{"compound": "MgCdZn2O4", "space_group": "P3m1", "method": "PW91", "calculated band gap [eV]": 0.49}
{"compound": "Li7TaO6", "space_group": "R3", "method": "DFT-LDA", "cell volume per atom [Å³/atom]": 8.8}
{"compound": "alpha-lithium iodate", "system": "ε_[0001] = +1%, uniaxial", "method": "GGA-PBEsol", "calculated lowest direct bandgap [eV]": 3.537}
{"compound": "body-centered cubic molybdenum", "method": "GGA-PBE", "unit-cell parameter a [Å]": 3.158, "density ρ [g/cm³]": 10.12, "mean nearest-neighbor separation [Å]": 2.735, "experiment": "a = 3.15 Å (bcc, 298 K), density = 10240 kg/m³"}
{"compound": "Ge4NH4Cl", "system": "free-standing 2D crystal", "method": "GGA-PBE", "remark": "doubtful", "ionization potential (IP) [eV]": 4.42}
{"compound": "KMoAl2F6", "space_group": "Fm-3m", "system": "at the lattice parameters of KMoTl2F6", "method": "HSE06@PBE", "magnetic moment per atom [Bohr magnetons per atom]": 0.30}
{"compound": "ZrSi3O8", "space_group": "P2/m", "method": "r²SCAN", "bulk modulus [GPa]": 280}
{"compound": "PtTe", "space_group": "Fm-3m", "method": "PBE+D3(BJ)", "density of states within about 0.2 eV of the Fermi energy [states/eV per atom]": 0.519, "mean magnitude of the group velocity on the Fermi surface [10⁵ m/s]": 11.37, "energy relative to the R-3m phase [meV per atom]": 115.1}
{"compound": "Cu2NiSn", "space_group": "Amm2", "method": "r²SCAN", "density of states within about 0.2 eV of the Fermi energy [states/eV per atom]": 0.415}
{"compound": "CdHgCu2S4", "space_group": "P3m1", "method": "r²SCAN", "density of states within about 0.2 eV of the Fermi energy [states/eV per atom]": 0.535}
{"compound": "21R-silicon carbide", "system": "under biaxial strain of -2% in the (0001) plane", "method": "RPBE", "CBM effective mass [m_e]": 0.51, "experiment": "unstrained SiC (α, P63mc): electron mass = 0.62 m_e (weighted average over directions)"}
{"compound": "Ga6N5P", "space_group": "Cm", "system": "under biaxial strain of +4.5% in the (001) plane", "method": "GGA-PBEsol", "maximum first-shell bond length around nitrogen [Å]": 2.090, "strain along the (001) plane normal [%]": -3.328}
{"compound": "HfSn2S5Se", "system": "sheet, +2.4% biaxial strain in its plane", "method": "GGA-PBE", "ionization potential (IP) [eV]": 6.28}
{"compound": "GeInSbSe4", "system": "free-standing 2D crystal", "method": "DFT-LDA", "calculated band gap [eV]": 0.15}
{"compound": "AuScSe2", "space_group": "P3m1", "system": "-1.2% biaxial strain in the (11-20) plane", "method": "PET-OMAD-S (machine-learned potential)", "cell volume per atom [Å³/atom]": 24.7}
{"compound": "Sn3PtS7Se", "space_group": "R3m", "system": "ε_[0001] = +0.5%, uniaxial", "method": "GGA-PBEsol", "unit-cell parameter a [Å]": 7.378, "length of lattice vector c [Å]": 17.62, "density ρ [g/cm³]": 5.124, "mean nearest-neighbor separation [Å]": 2.474, "shortest Pt–neighbor distance in the first coordination shell [Å]": 2.385, "maximum first-shell bond length around platinum [Å]": 2.389}
{"compound": "HfVCo7", "space_group": "Cmme", "method": "GGA-PBE", "unit-cell parameter a [Å]": 4.465, "lattice constant b [Å]": 8.303, "length of lattice vector c [Å]": 11.75}
{"compound": "Sc2Pd3Al3", "space_group": "P-4m2", "method": "GGA-PBEsol", "density of states within about 0.2 eV of the Fermi energy [states/eV per atom]": 0.731}
{"compound": "Mo2S2SeTe", "space_group": "P3m1", "system": "under biaxial strain of -1% in the (0001) plane", "method": "rev-vdW-DF2", "cell volume per atom [Å³/atom]": 20.0}
{"compound": "PbSnS3", "space_group": "R3m", "method": "rev-vdW-DF2", "formation energy per atom [eV atom⁻¹]": -0.47}
{"compound": "LiPdAl2", "space_group": "Fm-3m", "system": "at 5 GPa", "method": "GGA-PBEsol", "density of states within about 0.2 eV of the Fermi energy [states/eV per atom]": 0.220, "mean magnitude of the group velocity on the Fermi surface [10⁵ m/s]": 10.74, "Voigt–Reuss–Hill shear modulus [GPa]": 67.70, "Hill-averaged Young's modulus [GPa]": 174.0, "elastic constant C11 [GPa]": 176.7, "elastic constant C12 [GPa]": 114.2}
{"compound": "InBi", "space_group": "P4/nmm", "system": "+1.5% biaxial strain in the (001) plane", "method": "GGA-PBE", "cell volume per atom [Å³/atom]": 31.3, "experiment": "unstrained InBi (P4/nmm): volume = 29.88 Å³/atom (diffraction)"}
{"compound": "ordered Hf0.25Ti0.75Si", "space_group": "Pm", "system": "Pm chemical order, 30% hetero-pairs", "method": "GGA-PBE", "cell volume per atom [Å³/atom]": 15.6}
{"compound": "PtCd2", "space_group": "Fm-3m", "method": "LDA (VWN)", "density of states within about 0.2 eV of the Fermi energy [states/eV per atom]": 0.307, "mean magnitude of the group velocity on the Fermi surface [10⁵ m/s]": 10.56}